Compound, Space group, Method, V/N [Å^3/atom], measured
In2AlBP4, "Cm, No. 8", PET-MAD-S 1.6+D3(BJ) (machine-learned potential), 20, -
ilmenite-type MgSiO3, -, rigid-ion Morse (force field), 9, volume 8.75 Å³/atom (diffraction)
niobium hafnium oxide (NbHf3O8), "C222, No. 21", PBEsol, 14, -
Zn3SeTe2, "C222, No. 21", PET-MAD-S 1.6 (machine-learned potential), 27, -
InGaAl2O6, R3, r2SCAN, 10, -
1T-NbS2, -, PBE+D3(BJ), 18, -
Lu-Pt-Sn compound LuPtSn, "P-62m, No. 189", r2SCAN, 21, -
Hf2Ge3SiN8, "Pm, No. 6", PET-MAD-S 1.6 (machine-learned potential), 13, -